Crystal	Space group	System	Method	Remark	Result	experiment
In2Al5P6As	R3m	-	PET-OMAD-S (machine-learned potential)	-	E_form -0.43 eV/atom	-
TiMo5	Cmmm	on the lattice of HfMo5	GGA-PBEsol	-	θD from the mean sound velocity 428.5 K	-
Mg2CuInS4	I-42m	-	optB88-vdW	-	conduction-band effective mass 0.20 m_0	-
Ta3Pb	I-42m	(110) in-plane biaxial strain of -4.5%, no out-of-plane cell relaxation	r2SCAN+rVV10	-	density of electronic states g(E) within roughly 0.4 eV on either side of the Fermi level 0.597 states/eV per atom	-
high-pressure clinoenstatite (MgSiO3)	C2/c	-	DD-RSH-CAM	-	computed E_gap 8.93 eV	MgSiO3 (enstatite, Pbca): band gap 8.8 eV (300 K, normal-incidence specular reflectance)
Rb6OSe2	P-3m1	-	r2SCAN0	-	computed E_gap 3.49 eV	-
Sr2CuWO6	I4/m	-	TPSS	-	density of electronic states g(E) within roughly 0.2 eV on either side of the Fermi level 0.300 states/eV per atom	-
TiNiSn	F-43m	lattice fixed to that of ZrNiSn	SevenNet-0 (machine-learned potential)	-	bulk modulus 73 GPa	unstrained TiNiSn (F-43m): bulk modulus 124.9 GPa
VCu3	Pm-3m	-	SOGGA	without LO-TO splitting	highest Γ-point phonon frequency 265 cm⁻¹	-
Zr2Ir2SnAl	P-6m2	-	GGA-PBEsol	-	density of electronic states g(E) within roughly 0.2 eV on either side of the Fermi level 0.598 states/eV per atom	-
Mg2AsP7	P1	-	r²SCAN	-	cell volume per atom 20.1 Å3/atom	-
Ba3SrGe2O8	Amm2	-	HSE	-	distance from O to its farthest first-shell neighbor 1.978 Å	-